BaZn2Al3 (space group P6/mmm) was studied in DFT (LDA), where its DOS within ~0.2 eV of EF equals 0.431 states/eV per atom. Within PET-OMAD-S (machine-learned potential), Al3IrRh2 (space group P4/mmm, no. 123) is found to have a minimum optical phonon frequency ω_min at the Γ point (imaginary modes negative) of 101.0 1/cm. ScAuF4 (space group P4/mmm) was studied in r²SCAN+D3(BJ)-ATM, where its ΔHf equals -2.8 eV atom⁻¹. InLaSe3 (space group P2_1/m, no. 11) was studied in DFT-r2SCAN, where its electron effective mass equals 0.87 m0. Within vdW-DF-C09, SeTe2Zr3 (space group R32, no. 155) is found to have a Debye temperature from elastic constants of 342.3 K. Within DFT-HSE06, LaMg2Zn2 (space group C2/m, no. 12) (remark: doubtful: it relaxed to a cell whose proportions differ from the given one's by over 8%) is found to have a minimum optical phonon frequency ω_min at the Γ point (imaginary modes negative) of 90.90 1/cm. Ag3Ni (space group Pm-3m, no. 221) was studied in RPA@PBEsol (remark: doubtful: it includes the strain energy of another functional's geometry), where its ΔHf equals 0.2 eV atom⁻¹. AgCaSi2Zn (space group I-4m2, no. 119) was studied in N12, where its ΔHf equals -0.3 eV atom⁻¹. Within DFT (LDA), InNZn2 (space group P6_3/mmc, no. 194) is found to have a mean atomic volume of 15 Å^3/atom. Within DFT-r2SCAN, Ge2Mg3PtSi3 (space group P-62m, no. 189) (fixed Mg3PtGa3Ge2 cell) is found to have an average nearest-neighbour interatomic distance of 2.634 Å and a ⟨dNN⟩ (Si site, 12-fold coordination) of 2.888 Å. Within DFT-PBEsol, As4BeGe2Zn (space group I-4, no. 82) is found to have a Debye temperature from elastic constants of 358.5 K. MoPd4 (space group R-3m, no. 166) (under biaxial strain of -0.75% in the (0001) plane) was studied in DFT-r2SCAN, where its unit-cell parameter a equals 2.743 Å, its lattice parameter c equals 34.14 Å, its calculated density equals 11.68 g/cm3, its average nearest-neighbour interatomic distance equals 2.732 Å, its minimum distance from Mo to its nearest neighbors equals 2.725 Å and its largest Mo–ligand distance in the first coordination shell equals 2.743 Å. FrRb2I2Br (space group Cm) was studied in DFT-PBEsol (remark: doubtful), where its hole conductivity effective mass (directional harmonic mean) equals 1.464 m0. Within DFT-PBEsol, AgVO3 (space group R-3c) is found to have a calculated density of 6.642 g/cm3, an average nearest-neighbour interatomic distance of 1.973 Å, a unit-cell parameter a of 5.233 Å, a lattice parameter c of 13.08 Å and a ⟨dNN⟩ (V site, 6-fold coordination) of 1.887 Å. In experiments on AgVO3 (orthorhombic), the density is 5200 kg/m³. ordered Si0.25Ge0.75 (space group R3m, no. 160) (under biaxial strain of +3% in the (0001) plane) was studied in DFT (LDA) (remark: without LO-TO splitting), where its highest optical phonon frequency at Γ equals 384 1/cm. Within DFT-PBEsol, ordered GaP0.5As0.25Sb0.25 (space group P3m1, no. 156) is found to have a mean atomic volume of 23 Å^3/atom. CaIrLaZn (space group Amm2, no. 38) was studied in PET-MAD-S 1.6 (machine-learned potential), where its minimum optical phonon frequency ω_min at the Γ point (imaginary modes negative) equals 79.01 1/cm. Lu4O4S3 (space group Amm2, no. 38) was studied in DFT-r2SCAN, where its calculated density equals 8.174 g/cm3, its average nearest-neighbour interatomic distance equals 2.235 Å, its unit-cell parameter a equals 8.042 Å, its b equals 3.678 Å, its lattice parameter c equals 11.81 Å and its ⟨dNN⟩ (Lu site, 4-fold coordination) equals 2.200 Å. I4Rb2Se (space group I4/mmm, no. 139) (fixed K2SeI4 cell) was studied in SevenNet-0 (machine-learned potential) (remark: without LO-TO splitting), where its highest optical phonon frequency at Γ equals 151 1/cm. CaNiRhSn2 (space group I-4m2, no. 119) was studied in DFT-PBEsol (remark: without LO-TO splitting), where its highest optical phonon frequency at Γ equals 235 1/cm. ordered Sr0.5Ca0.5S (space group R-3m, no. 166) (under biaxial strain of +3% in the (10-10) plane) was studied in DFT-r2SCAN, where its calculated band gap equals 2.8 eV. Within DFT-PBEsol, ordered AlP0.25As0.75 (space group C2/m, no. 12) is found to have a ΔHf of -0.3 eV atom⁻¹. CsAuSe2O8 (space group P-1) was studied in r²SCAN+D3(BJ)-ATM (remark: doubtful: it includes the strain energy of another functional's geometry), where its ΔHf equals -0.8 eV atom⁻¹. Within DFT-HSE06, AlRu2Si (space group Fm-3m, no. 225) (uniaxial strain ∥ [110]: +0.5%) is found to have a mean atomic volume of 13 Å^3/atom. Hf4AuC2P (space group P-6m2) was studied in DFT (LDA), where its mean atomic volume equals 15 Å^3/atom. N2ScZr (space group P4/mmm, no. 123) was studied in HISS, where its mean atomic volume equals 11 Å^3/atom. Ge2Pb3Sn5 (space group Imm2, no. 44) was studied in DFT-r2SCAN, where its calculated density equals 6.532 g/cm3, its average nearest-neighbour interatomic distance equals 2.790 Å, its unit-cell parameter a equals 4.575 Å, its b equals 4.579 Å, its lattice parameter c equals 33.02 Å and its ⟨dNN⟩ (Pb site, 4-fold coordination) equals 2.941 Å. Au2BrK3 (space group P4/mmm, no. 123) was studied in MACE-MPA-0 (machine-learned potential), where its bulk modulus B0 equals 14 GPa. Ag4CaP2 (space group Cmmm, no. 65) (under biaxial strain of +1.6% in the (001) plane) was studied in PET-MAD-S 1.6 (machine-learned potential), where its minimum optical phonon frequency ω_min at the Γ point (imaginary modes negative) equals 59.94 1/cm. Within DFT-r2SCAN, B1 InN (uniaxial strain ∥ [111]: -0.5%) (remark: without LO-TO splitting) is found to have a highest optical phonon frequency at Γ of 286 1/cm. Measurements on InN (F-43m) find a highest zone-centre phonon of 457 cm⁻¹ (film, Raman scattering). Within DFT-r2SCAN, AlCuRh2 (space group I4/mmm, no. 139) (fixed Pt2CuAl cell) is found to have a minimum optical phonon frequency ω_min at the Γ point (imaginary modes negative) of 113.0 1/cm. Within DFT (LDA), Al5As2BiSe3 (space group Pmm2, no. 25) is found to have a mean atomic volume of 25 Å^3/atom.